With r2SCAN meta-GGA, we obtain for Pb2Sn2SeSTe2 (P2/m) a volume of 30 Å³/atom.
Calculations on Mg2ZnO3 (Immm) with r2SCANh yield a calculated band gap of 4.5 eV.
Calculations on Cd2SnGeP4 (I-4) with DFT-LDA yield an energy of formation of -0.1 eV/atom.
With r2SCAN meta-GGA, we obtain for NiAlGe (P4/nmm) a density of states within about 0.2 eV of the Fermi level of 0.334 states/eV per atom, a Drude plasma energy (mean over directions) of 5.299 eV, a Drude plasma energy (in the basal plane) of 5.811 eV, a Drude plasma energy (along c) of 4.087 eV, a resistivity times mean free path, ρλ (mean over directions) of 12.19 10⁻¹⁶ Ω m² and a resistivity times mean free path, ρλ (in the basal plane) of 10.32 10⁻¹⁶ Ω m².
With BEEF-vdW, we obtain for Hg4Cu (I4/mmm) (remark: doubtful: it relaxed to a cell whose proportions differ from the given one's by over 8%) an energy of formation of 0.2 eV/atom.
With HSE06 hybrid DFT, we obtain for Ba2NiAuAs2 (P-6m2) a calculated band gap of 0.0 eV.
Calculations on ZrAuGe2 (P4/mmm) with TPSS yield a volume of 18 Å³/atom.
Calculations on Cd4Bi6O13 (Amm2) with r2SCAN meta-GGA yield a lowest optical phonon at the zone centre (negative if imaginary) of 38.15 cm⁻¹, a mean electronic relative permittivity of 5.598 and a long-wavelength refractive index (mean over directions) of 2.366.
With r2SCAN meta-GGA, we obtain for Ga2NAs (P-4m2) a lowest optical phonon at the zone centre (negative if imaginary) of 68.60 cm⁻¹.
Calculations on Sb4O2S2TeSe (Cm) (uniaxial [010] strain of -2%) with GW (G0W0@r2SCAN) yield a calculated smallest direct gap of 1.164 eV.
With r2SCAN+D3(BJ), we obtain for As2Se3 (C2/m) (+3% uniaxial strain along [100], other dimensions held) an energy relative to the unstrained cell of 2.010 meV/atom and a uniaxial stress, positive in tension of 0.835 GPa.
With DFT-LDA, we obtain for AlGaPSb (Pmc21) a volume of 24 Å³/atom.
Calculations on scheelite-type ScVO4 (under biaxial strain of +1.5% in the (001) plane, other dimensions fixed) with r2SCAN+rVV10 yield an energy relative to the unstrained cell of 6.469 meV/atom and a mean in-plane stress, positive in tension of 6.439 GPa.
Calculations on TeSbBr (P3m1) with HSE06+D3(BJ) yield a volume of 31 Å³/atom.
Calculations on Mg4ZnS5 (I4/m) with r2SCAN meta-GGA yield a volume of 17 Å³/atom.
With GW (G0W0@r2SCAN), we obtain for cubic BaF2 (Fm-3m) (+1.6% isotropic strain within the (110) plane) a calculated band gap of 9.8 eV. Experiment gives unstrained BaF2 (Fm-3m) a band gap of 10.6 eV (probably a direct gap, at 298 K, by two-photon absorption).
With r2SCAN meta-GGA, we obtain for Bi2ScO4F (C2/m) a calculated band gap of 2.9 eV.
With PET-OMat-S (machine-learned potential), we obtain for TiNb2Al9 (Fmmm) (10 GPa) (remark: without LO-TO splitting) a top optical phonon of 418 cm-1.
Calculations on Ca4SnAs (P4/mmm) with optB88-vdW yield a density of states within about 0.2 eV of the Fermi level of 0.470 states/eV per atom.
With r2SCAN meta-GGA, we obtain for BeZn5SSe5 (Pm) (1.5 GPa) (remark: without LO-TO splitting) a top optical phonon of 487 cm-1.
Calculations on Al5As2P3 (R3m) (+1.5% isotropic strain within the (0001) plane) with r2SCAN meta-GGA (remark: without LO-TO splitting) yield a top optical phonon of 457 cm-1.
Calculations on Au4CaSb2 (R-3m) with r2SCAN meta-GGA yield a density of states within about 0.2 eV of the Fermi level of 0.197 states/eV per atom.
With HSE06 hybrid DFT, we obtain for Mg4ZnO5 (Immm) a calculated smallest direct gap of 5.463 eV.
With HSE12s, we obtain for LaAlGe (I4_1md) a density of states within about 0.2 eV of the Fermi level of 0.123 states/eV per atom.
Calculations on TiTa2NbC4 (P4/mmm) with r2SCAN+rVV10 (remark: doubtful: it includes the strain energy of another functional's geometry) yield an energy of formation of -0.8 eV/atom.
With r2SCAN meta-GGA, we obtain for HgIn2Te3Se (Cm) a hole mass (harmonic mean over directions) of 0.483 m_e, a highest zone-centre vibration of the computed cell of 190.2 cm⁻¹ and an energy of mixing from HgIn2Se4 and HgIn2Te4 in the P-42m structure of 7.115 meV/atom.
Calculations on CaCoMnGe2 (I-4m2) with DFT-LDA yield a net moment of 0.4 μB/atom.
With PBEsol+DMFT, we obtain for antiperovskite Ti3InN a largest lasting moment of a d shell in the paramagnet of 0.258 μB, a largest instantaneous moment of a d shell of 1.622 μB and a mass enhancement of the quasiparticles of 1.339.
Calculations on LaRu2BGe2 (P4/mmm) with AM05 yield a volume of 16 Å³/atom.
With rVV10, we obtain for Ga8TeSe7 (P3m1) (uniaxial [11-20] strain of +1.5%) (remark: without LO-TO splitting) a top optical phonon of 281 cm-1.
Calculations on FrK3Cl4 (Cmmm) with HSE06 hybrid DFT yield a lattice constant a of 9.348 Å, a lattice constant b of 13.18 Å, a lattice constant c of 4.636 Å, a density of 2.804 g/cm³ and a mean distance to the nearest neighbour of 3.221 Å.
With r2SCAN meta-GGA, we obtain for IrRhZnGa (F-43m) (+3% biaxial strain in the (110) plane) (remark: without LO-TO splitting) a top optical phonon of 222 cm-1.